Calculated properties

δ′-Ti₂N, (100) in-plane biaxial strain of -3%, no out-of-plane cell relaxation | r²SCAN | DOS near EF (about ±0.2 eV): 0.432 states/eV per atom | elastic strain energy: 34.42 meV atom⁻¹ | half-trace of the in-plane stress tensor (compression negative): -15.70 GPa
NaHS [R3m] | TPSS | computed min. direct gap: 3.501 eV
Ga7P3As4 [R3m] | r²SCAN | ΔEf: -0.48 eV/atom
InSbS₃ [Cmc2₁], uniaxially strained by +2.4% along [010] | PET-OMat-S+D3(BJ) (machine-learned potential) | atomic volume: 23.8 Å3/atom
Si2GeC [C2/m] | HSE | DOS near EF (about ±0.4 eV): 0.056 states/eV per atom | energy of mixing ΔE_mix (reference states: SiGe and SiC, both in space group C2/m): 125.5 meV atom⁻¹
Ba₂InO₃Br [P4/nmm], biaxially strained by +1% in the (001) plane | GW (G0W0@HSE06) | computed min. direct gap: 4.241 eV
PrFeSi [P4/nmm] | EV93 | computed VBM–CBM gap: 0.00 eV
Sr₂GeO₄ [I4/mmm], biaxially strained by +1.5% in the (001) plane | GGA-PBEsol | computed min. direct gap: 3.147 eV
BaCuSnGe₂ [I4mm] | r²SCAN | ΔEf: -0.37 eV/atom
SrPtAgGe₂ [I4̄m2] | r²SCAN | elastic constant C33: 127.2 GPa | elastic constant C44: 38.77 GPa | νH: 0.320 | longitudinal wave velocity of the polycrystalline aggregate: 3.881 km s⁻¹ | polycrystalline shear wave velocity: 1.998 km s⁻¹ | Debye temperature ΘD from the average sound velocity: 243.2 K
Ga₃AlBAs₅ [Imm2] | r²SCAN | longitudinal wave velocity of the polycrystalline aggregate: 5.549 km s⁻¹ | polycrystalline shear wave velocity: 3.275 km s⁻¹ | Debye temperature ΘD from the average sound velocity: 392.4 K
Pd7Cd [Fm-3m], +2.4% uniaxial strain along [110] | r²SCAN | minimum optical phonon frequency ω_min at the Γ point (imaginary modes negative): 80.61 cm^-1
ZrTiBSe [P6̄m2], same cell size and shape as ZrTiCSe | HSE | DOS near EF (about ±0.2 eV): 0.378 states/eV per atom
HfV₃N₄ [I4/mmm] | HSE | DOS near EF (about ±0.2 eV): 0.576 states/eV per atom
Pt₄GaSi [P4/mmm] | HSE | ΔEf: -0.81 eV/atom
CdHgZn₂Se₄ [R3m] | GGA-PBEsol (remark: without LO-TO splitting) | maximum zone-center phonon frequency (no LO-TO splitting): 222 cm^-1
CaPbN₂ [I4̄2d] | GGA-PBEsol | computed min. direct gap: 0.529 eV
BaTeO₃ [P2₁/m] | HSE | computed min. direct gap: 3.887 eV [measured: smallest direct gap 3.8 eV (powder, diffuse reflectance)]
LuZrTi₂P₂ [I4mm] | HSE | computed VBM–CBM gap: 0.00 eV
K₂ZnGeCl₆ [R3], biaxially strained by -1.5% in the (101̄0) plane | PET-OMAD-S (machine-learned potential) | atomic volume: 30.0 Å3/atom
Y₂LaGaN [P4/mmm] | OFR2 | ΔEf: -1.03 eV/atom
Cs₂AsF₅ [I4mm] | r²SCAN | minimum optical phonon frequency ω_min at the Γ point (imaginary modes negative): 49.66 cm^-1
Mg₂CuSn [F4̄3m] | DFT-LDA | DOS near EF (about ±0.2 eV): 0.425 states/eV per atom
MgPb2SnS4 [P2/m] | GGA-PBEsol | atomic volume: 23.2 Å3/atom